## GdLuAl2 in P4/mmm
r²SCAN results
enthalpy of formation: -0.41 eV/atom

## K2Hg2O3 in Pmmn
r²SCAN results
enthalpy of formation: -0.91 eV/atom

## Cs5AuTe2 in P6_3/mmc
GGA-PBE results
crystallographic density Dx: 3.70 g/cm^3
ΔE vs. competing phases: 34 meV/atom
cohesive energy per atom: 2.26 eV/atom

## GdNbO4 in C2/c
r2SCAN+rVV10 results
net magnetic moment μ: 0.00 μB per atom

## Ba2GeSe4 in P2_1/m
r2SCAN+rVV10 results
average volume per atom: 30.7 Å³ per atom
experimental value: volume 30.72 Å³/atom (diffraction)

## Li2Sr2O3 in I2_13
HSE results
net magnetic moment μ: 0.00 μB per atom

## Na2LaBiO4 in C2
r2SCAN+rVV10 results
calculated E_gap: 2.60 eV

## Ti3Te2S2Cl4 in P2/m
HSEsol results
calculated E_gap: 0.23 eV

## PbFCl-type CaBrF in P4/nmm
r2SCAN+rVV10 results
bulk modulus: 33 GPa

## CsCl-type RhZn
GGA-PBE results
bulk modulus: 174 GPa

## Co5H in C2/c
r²SCAN results
enthalpy of formation: 0.05 eV/atom

## PNH2I2 in Cm
rev-vdW-DF2 results
enthalpy of formation: -0.16 eV/atom

## MnIBr in Pmn2_1
r²SCAN results
net magnetic moment μ: 0.00 μB per atom

## MnSc2CrO6 in P2_1/c
HSE results
calculated E_gap: 3.45 eV

## KLiWCl6 in Pmmm, transition: Néel
r2SCAN+rVV10 fit to orders results
Curie-Weiss temperature from energy mapping: -396 K

## Cu2CoSnS4 in I-42m
r²SCAN results
current spin polarization P (maximized over direction): 0.0 %
maximum altermagnetic spin splitting: 0.00 eV
mean altermagnetic band splitting: 0.000 eV

## Fe2VO4 in Imm2
r²SCAN results
crystallographic density Dx: 5.13 g/cm^3
ΔE vs. competing phases: -3 meV/atom
cohesive energy per atom: 5.60 eV/atom

## CuAlP2Se6 in P-31c
r2SCAN+rVV10 results
enthalpy of formation: -0.36 eV/atom

## Cu2PdBr4 in P4/mcc
r2SCAN+rVV10 results
net magnetic moment μ: 0.00 μB per atom

## Y2ScC4S in Immm
r²SCAN results
enthalpy of formation: -0.77 eV/atom

## Cs2Cu3Te2F in R-3m
GGA-PBE results
crystallographic density Dx: 4.47 g/cm^3
ΔE vs. competing phases: 112 meV/atom
cohesive energy per atom: 3.06 eV/atom

## Cs3VO4 in P2_13, no spin
r2SCAN+U results
crystallographic density Dx: 4.59 g/cm^3

## wurtzite CoO in P6_3mc
r2SCAN+rVV10 results
crystallographic density Dx: 5.46 g/cm^3
ΔE vs. competing phases: 112 meV/atom
cohesive energy per atom: 5.04 eV/atom
experimental value: CoO (Fm-3m): cohesive energy 911.8 kJ/mol (298.15 K, atomisation enthalpy at 298 K); CoO (cubic, Fm-3m): density 6.43 g/cm³

## CePtBe in Pnma
r²SCAN results
enthalpy of formation: -0.75 eV/atom